crystal & space group & functional & volume [Å³/atom] & measured \\
\hline
LBO (LiB3O5) & Pna21 & r²SCANh & 9 & volume = 8.91 Å³/atom (273 K, diffraction) \\
Cr2GaC & P63/mmc & vdW-DF2 & 12 & - \\